{"formula": "cubic K₅Na₃O₄", "sg": "P4̄3m", "xc": "GGA-PBEsol", "mean electron mass [electron masses]": 0.37}
{"formula": "tetragonal rutile tin dioxide", "case": "pressure: 3 GPa", "xc": "rigid-ion Morse (force field)", "volume [Å³ per atom]": 12, "measured": "SnO2 (P42/mnm) at ambient pressure: volume = 11.91 Å³/atom (diffraction)"}
{"formula": "YSe", "sg": "Fm-3m", "case": "on the lattice of YS", "xc": "GGA-PBEsol", "mean distance to the nearest neighbour [Å]": 2.729, "mean distance from the Se site to its 6 nearest neighbours [Å]": 2.729}
{"formula": "tetragonal GaAl₃Sb₄", "sg": "I4̄2m", "xc": "WC", "hole mass (harmonic mean over directions) [m_e]": 0.138}